DFT results

1. OsBa2P2 (space group I4/mmm), under 3 GPa: PBEsol magnetic moment per atom 0.05 μB/atom
2. SnIn3Au3Co (space group Pmm2), antiferromagnetic order between adjacent (001) planes: optPBE-vdW magnetic moment per atom 0.00 μB/atom
3. hcp cobalt metal: HISS magnetic moment per atom 2.00 μB/atom [experimental value: saturation moment per atom 1.72 μB (bulk)]
4. MnCs2F5 (space group P4/mmm): BEEF-vdW (remark: not the ground state) magnetic moment per atom 0.50 μB/atom
5. Pt3Cr (space group P6_3/mmc), ++−− spin pattern: PBEsol magnetic moment per atom 0.00 μB/atom [experimental value: Pt3Cr (Cu3Au type, Pm-3m): saturation moment per atom 0.545 μB (0 K, ordered state)]
6. FeCo4Pt (space group F-43m): LDA magnetic moment per atom 1.63 μB/atom
7. CoPt7 (space group I4/mmm), -0.8% biaxial strain in the (001) plane: PBEsol magnetic moment per atom 0.43 μB/atom
8. C14H24N2NiO15P4 (space group C2/c): M08-SO magnetic moment per atom 0.03 μB/atom
9. InAu2Fe (space group Pmmm): HSE06 magnetic moment per atom 0.00 μB/atom
10. SnCo2Mn (space group Fm-3m): LDA magnetic moment per atom 1.25 μB/atom [experimental value: saturation moment per atom 1.258 μB (5 K, SQUID magnetometry)]
11. Al7Fe2Mn2 (space group C2/m): BEEF-vdW magnetic moment per atom 0.57 μB/atom
12. NbCu7 (space group Fm-3m): MVS magnetic moment per atom 0.25 μB/atom
13. KNp2Te6 (space group Immm): HISS magnetic moment per atom 0.67 μB/atom
14. TiIn2RbCl6 (space group R3), +1.5% (0001) biaxial strain, out-of-plane dimension fixed: HSE06 magnetic moment per atom 0.10 μB/atom
15. Sn3VTi4 (space group I4/mmm): PBEsol+SOC magnetic moment per atom 0.03 μB/atom
16. In2MnMo3C2 (space group P3m1): r2SCAN magnetic moment per atom 0.29 μB/atom